DFT results

CdZnSe2 (space group P-4m2) was studied in PBEsol, where its elastic constant C33 equals 77.25 GPa, its elastic constant C44 equals 28.65 GPa, its Poisson's ratio (Hill average) equals 0.341, its longitudinal speed of sound in a polycrystal equals 3.931 km/s, its transverse speed of sound in a polycrystal equals 1.930 km/s and its elastic Debye temperature equals 220.2 K.
Within PBEsol, HfZr2CN2 (space group P3m1) is found to have an elastic constant C33 of 456.3 GPa, an elastic constant C44 of 196.0 GPa, a Drude plasma energy (mean over directions) of 7.109 eV, a Drude plasma energy (in the basal plane) of 7.214 eV, a Drude plasma energy (along c) of 6.893 eV and a resistivity times mean free path, ρλ (mean over directions) of 8.878 10⁻¹⁶ Ω m².
Within PBEsol, NaYS2 (space group R-3m) (0.5 GPa) is found to have an elastic constant C33 of 71.50 GPa, an elastic constant C44 of 28.50 GPa, a Poisson's ratio (Hill average) of 0.235, a longitudinal speed of sound in a polycrystal of 5.330 km/s, a transverse speed of sound in a polycrystal of 3.136 km/s and an elastic Debye temperature of 370.3 K.
hexagonal ZnS was studied in PBEsol, where its elastic constant C33 equals 150.7 GPa, its elastic constant C44 equals 28.33 GPa, its Poisson's ratio (Hill average) equals 0.313, its longitudinal speed of sound in a polycrystal equals 5.430 km/s, its transverse speed of sound in a polycrystal equals 2.833 km/s and its elastic Debye temperature equals 352.6 K. In experiments on ZnS (P63mc), the C33 is 140.8 GPa, the C44 is 29 GPa (single crystal, ultrasonic) and the Poisson's ratio is 0.31 (single crystal). In experiments on ZnS (phase not stated), the longitudinal speed of sound is 5.47 km/s and the Debye temperature is 315 K (calorimetric, low-temperature limit). In experiments on ZnS (sphalerite, F-43m), the transverse speed of sound is 2.56 km/s.
Within PBEsol, Hf3AlB8 (space group P6/mmm) is found to have an elastic constant C33 of 431.6 GPa, an elastic constant C44 of 211.4 GPa, a highest zone-centre vibration of the computed cell of 892.6 cm⁻¹, an energy of mixing from HfB2 and AlB2 in the P6/mmm structure of 55.60 meV/atom, a Poisson's ratio (Hill average) of 0.167 and a longitudinal speed of sound in a polycrystal of 7.483 km/s.
Within PBEsol, wurtzite CdSe (space group P63mc) is found to have an elastic constant C33 of 82.18 GPa, an elastic constant C44 of 12.70 GPa, a Poisson's ratio (Hill average) of 0.370, a longitudinal speed of sound in a polycrystal of 3.574 km/s, a transverse speed of sound in a polycrystal of 1.623 km/s and an elastic Debye temperature of 178.8 K. In the lab, it shows a C33 of 83.55 GPa (hexagonal, single crystal, 298 K), a C44 of 13 GPa (hexagonal, 298 K, ultrasound), a Poisson's ratio of 0.37, a longitudinal speed of sound of 3.57 km/s (single crystal, low temperature, resonant Brillouin scattering), a transverse speed of sound of 1.622 km/s (polycrystal, 295 K, ultrasonic pulse-echo) and a Debye temperature of 181 K.
GaAlN2 (space group R-3m) was studied in PBEsol, where its elastic constant C33 equals 591.0 GPa, its elastic constant C44 equals 148.5 GPa, its Poisson's ratio (Hill average) equals 0.209, its longitudinal speed of sound in a polycrystal equals 9.136 km/s, its transverse speed of sound in a polycrystal equals 5.543 km/s and its elastic Debye temperature equals 881.9 K.
akimotoite (MgSiO3) (space group R-3) (at 3 GPa) was studied in PBEsol, where its elastic constant C33 equals 370.4 GPa, its elastic constant C44 equals 109.7 GPa, its Poisson's ratio (Hill average) equals 0.248, its longitudinal speed of sound in a polycrystal equals 10.10 km/s, its transverse speed of sound in a polycrystal equals 5.848 km/s and its elastic Debye temperature equals 939.3 K. Measurements on MgSiO3 (akimotoite, R-3) at ambient pressure find a Poisson's ratio of 0.24 and a longitudinal speed of sound of 10.1 km/s. Measurements on MgSiO3 (ilmenite structure, R-3) at ambient pressure find a C33 of 382 GPa (298 K). Measurements on MgSiO3 (ilmenite, R-3) at ambient pressure find a C44 of 106 GPa (single crystal), a transverse speed of sound of 5.89 km/s (298 K, isotropic average from elastic moduli) and a Debye temperature of 943 K (from elastic constants, from room-temperature mean sound velocity).
Hf2TiNbN4 (space group I-4m2) was studied in PBEsol, where its elastic constant C33 equals 650.0 GPa, its elastic constant C44 equals 123.0 GPa, its Poisson's ratio (Hill average) equals 0.260, its longitudinal speed of sound in a polycrystal equals 6.962 km/s, its transverse speed of sound in a polycrystal equals 3.964 km/s and its elastic Debye temperature equals 595.0 K.
Within PBEsol, ScInN2 (space group P3m1) (under biaxial strain of +3.6% in the (0001) plane) is found to have an elastic constant C33 of 172.6 GPa, an elastic constant C44 of 95.97 GPa, a mean in-plane stress, positive in tension of -5.013 GPa, a Poisson's ratio (Hill average) of 0.344, a longitudinal speed of sound in a polycrystal of 6.387 km/s and a transverse speed of sound in a polycrystal of 3.114 km/s.
NaInSe2 (space group R-3m) was studied in PBE, where its elastic constant C33 equals 56.62 GPa, its elastic constant C44 equals 19.77 GPa, its Poisson's ratio (Hill average) equals 0.243, its longitudinal speed of sound in a polycrystal equals 3.757 km/s, its transverse speed of sound in a polycrystal equals 2.190 km/s and its elastic Debye temperature equals 246.6 K.
Within PBEsol, ScCo2Si2 (space group I4/mmm) is found to have an elastic constant C33 of 303.1 GPa, an elastic constant C44 of 100.8 GPa, a Poisson's ratio (Hill average) of 0.261, a longitudinal speed of sound in a polycrystal of 7.410 km/s, a transverse speed of sound in a polycrystal of 4.213 km/s and an elastic Debye temperature of 589.1 K.
ScInAlN3 (space group P3m1) was studied in PBEsol, where its elastic constant C33 equals 438.9 GPa, its elastic constant C44 equals 111.8 GPa, its Poisson's ratio (Hill average) equals 0.251, its longitudinal speed of sound in a polycrystal equals 8.033 km/s, its transverse speed of sound in a polycrystal equals 4.634 km/s and its elastic Debye temperature equals 695.7 K.
Within PBEsol, ScGaN2 (space group R-3m) is found to have an elastic constant C33 of 427.9 GPa, an elastic constant C44 of 83.40 GPa, a Poisson's ratio (Hill average) of 0.295, a longitudinal speed of sound in a polycrystal of 7.888 km/s, a transverse speed of sound in a polycrystal of 4.252 km/s and an elastic Debye temperature of 649.4 K.
Within PBEsol, layered LiCoO2 (space group R-3m) is found to have an elastic constant C33 of 225.7 GPa, an elastic constant C44 of 62.98 GPa, a Poisson's ratio (Hill average) of 0.259, a longitudinal speed of sound in a polycrystal of 7.420 km/s, a transverse speed of sound in a polycrystal of 4.230 km/s and an elastic Debye temperature of 703.0 K. Measurements on it find a Poisson's ratio of 0.24 (pulse-echo ultrasound), a longitudinal speed of sound of 6.961 km/s (polycrystal, 95% dense, ultrasonic pulse-echo) and a transverse speed of sound of 4.088 km/s (polycrystal, 95% dense, ultrasonic pulse-echo).
Within PBEsol, hexagonal CdS is found to have an elastic constant C33 of 95.86 GPa, an elastic constant C44 of 14.99 GPa, a Poisson's ratio (Hill average) of 0.372, a longitudinal speed of sound in a polycrystal of 4.188 km/s, a transverse speed of sound in a polycrystal of 1.893 km/s and an elastic Debye temperature of 217.8 K. When it is measured, the C33 is 93.61 GPa (hexagonal, single crystal, 298 K), the C44 is 15.04 GPa (wurtzite), the Poisson's ratio is 0.38, the longitudinal speed of sound is 4500 m/s (hexagonal, point group 6mm, single crystal, extensional mode), the transverse speed of sound is 1.8 km/s (300 K) and the Debye temperature is 215 K (hexagonal).